First-principles data

r²SCAN+U run on Na2AgCr2O8 (P-1) finished: calculated bandgap energy = 0.5 eV
DFT-HSE06 run on SrRu2O6 (P-31m) finished: calculated bandgap energy = 2.4 eV; vs experiment: band gap 0.4 eV (single crystal, 10 K, Ru L3 RIXS)
DFT-r2SCAN run on MgWB4 (P6/mmm) finished: calculated bandgap energy = 0.0 eV
r²SCAN+rVV10 run on Mg2WSe4 (P-4m2) finished: calculated bandgap energy = 0.0 eV
r²SCAN+rVV10 run on Y2TiSnO6 (Ima2) finished: calculated bandgap energy = 1.8 eV
DFT-HSE06 run on LiBiO2 (P4mm) finished: calculated bandgap energy = 2.3 eV
DFT-HSE06 run on Tl2S (P63/mmc) finished: calculated bandgap energy = 0.1 eV; vs experiment: Tl2S (R-3): band gap 1.0 eV (approximate)
DFT-r2SCAN run on Ca2SnPF3 (P-3m1) finished: calculated bandgap energy = 1.6 eV
r²SCAN+rVV10 run on GeSiS (P-1) finished: calculated bandgap energy = 0.8 eV
DFT-HSE06 run on Li3C2I (R3m) finished: calculated bandgap energy = 3.5 eV
r²SCAN+rVV10 run on InHfPSe6 (C2/m) finished: calculated bandgap energy = 0.5 eV
DFT-PBEsol run on Ti3MnZn2N (Fd-3m) finished: calculated bandgap energy = 0.0 eV
DFT-PBEsol run on LiCa6Ni5N6 (P2/m) finished: calculated bandgap energy = 0.0 eV
DFT-r2SCAN run on Cr2NiIn (P21/m) finished: calculated bandgap energy = 0.0 eV
DFT-HSE06 run on Cu3AsTe4 (I-42m) finished: calculated bandgap energy = 0.0 eV
DFT-HSE06 run on Mg10MnBi6Te2 (P3m1) finished: calculated bandgap energy = 0.8 eV